r²SCAN predicts that NbRu$_{6}$Si$_{4}$W (space group I4/mmm) (+0.5% uniaxial strain along [001]) has a volume per atom of 13.3 Å3/atom.
r²SCAN predicts that Ca$_{3}$Ga$_{2}$O$_{6}$ (space group I4/mmm) has a volume per atom of 12.2 Å3/atom.
r²SCAN gives Ti3Ru2PtFe3Al3 (space group Imm2) a volume per atom of 13.2 Å3/atom.
GFN1-xTB (tight binding) predicts that AgIr7 (space group P4/mmm) has a volume per atom of 15.6 Å3/atom.
PET-MAD-S 1.6 (machine-learned potential) predicts that CuYTe2 (space group I-42d) has a volume per atom of 33.1 Å3/atom.
PBEsol predicts that Ir$_{5}$Nb$_{3}$ (space group Amm2) has a volume per atom of 15.1 Å3/atom.
LDA gives scandium antimonide (ScSb) (space group P6$_{3}$/mmc) a volume per atom of 24.4 Å3/atom. Measurements on ScSb (Fm-3m) find a volume of 24.87 Å³/atom (diffraction).
r²SCAN gives brownmillerite In$_{2}$O$_{5}$Sr$_{2}$ (space group Ima2) (-1.2% biaxial strain in the (100) plane) a volume per atom of 15.4 Å3/atom. As measured, unstrained In2O5Sr2 (Ima2) has a volume of 15.46 Å³/atom (diffraction).
LDA predicts that NO$_{2}$PbSb (space group Ima2) has a volume per atom of 13.6 Å3/atom.
HSE06 gives chalcopyrite copper gallium diselenide a volume per atom of 22.2 Å3/atom. Experimentally, it has a volume of 21.76 Å³/atom (293 K, diffraction).
r²SCAN predicts that Al$_{3}$AsPSb (space group Imm2) has a volume per atom of 24.1 Å3/atom.
PBEsol gives Ta$_{2}$TiW (space group Fm$\bar{3}$m) a volume per atom of 16.7 Å3/atom.
PBEsol predicts that ordered Mg$_{0.5}$Zn$_{0.5}$Te (space group P$\bar{4}$m2) has a volume per atom of 30.6 Å3/atom.
PBEsol gives zinc-blende CdSe (space group F-43m) a volume per atom of 28.2 Å3/atom. In the lab, CdSe (P63mc) shows a volume of 28.05 Å³/atom (diffraction).
HSE06+D3 gives As$_{2}$SSe$_{2}$ (space group R$\bar{3}$m) a volume per atom of 21.9 Å3/atom.
r²SCAN predicts that Na$_{2}$SiTe$_{4}$Zn (space group I$\bar{4}$) has a volume per atom of 32.9 Å3/atom.
HSE06 gives Hf$_{2}$KO$_{6}$Sc (space group Imm2) a volume per atom of 12.7 Å3/atom.
PBEsol gives AlInScY (space group F$\bar{4}$3m) a volume per atom of 22.2 Å3/atom.
PET-MAD-S 1.6 (machine-learned potential) gives Cu$_{2}$Ga$_{2}$LaY (space group P$\bar{3}$m1) a volume per atom of 20.7 Å3/atom.
AM05 gives B2 RhAl (space group Pm-3m) a volume per atom of 13.1 Å3/atom.
PBEsol gives ordered SrSe$_{0.5}$Te$_{0.5}$ (space group P4/mmm) a volume per atom of 33.0 Å3/atom.
vdW-DF3-opt1 gives O$_{9}$Se$_{4}$ (space group R$\bar{3}$) a volume per atom of 12.4 Å3/atom.
r²SCAN predicts that ordered Ta$_{0.625}$Nb$_{0.375}$ (space group P4/mmm) has a volume per atom of 18.0 Å3/atom.
r²SCAN predicts that Ru2PtAl3 (space group P2/m) has a volume per atom of 13.5 Å3/atom.